Calculated properties

germanium (Ge) by r2SCAN+D3(BJ) → volume per atom 22.6 Å³/atom [expt.: volume 22.63 Å³/atom (298 K, diffraction)]
Heusler ScPd2In by LDA → volume per atom 16.5 Å³/atom
CaYCuGa in F-43m, no. 216 by PET-OMat-S (machine-learned potential) (remark: without LO-TO splitting) → maximum zone-center phonon frequency (no LO-TO splitting) 200 cm⁻¹
Cu4Sn in I4/m, no. 87, biaxially strained by +0.8% in the (001) plane by optB88-vdW → electronic DOS in a window of about ±0.2 eV centered on the Fermi energy 0.268 states/eV per atom, E_strained − E_unstrained 0.204 meV per atom, mean biaxial stress (tension positive) 0.677 GPa